Simulation summary

At the SCAN level, Cs2Hg3I8 in #8 shows a calculated minimum vertical gap between the valence and conduction bands of 2.01 eV.
According to rev-vdW-DF2, CsIO3 in R3m has a cell volume per atom of 20.0 Å^3/atom. In experiments on it, the volume is 20.37 Å³/atom (296 K, diffraction).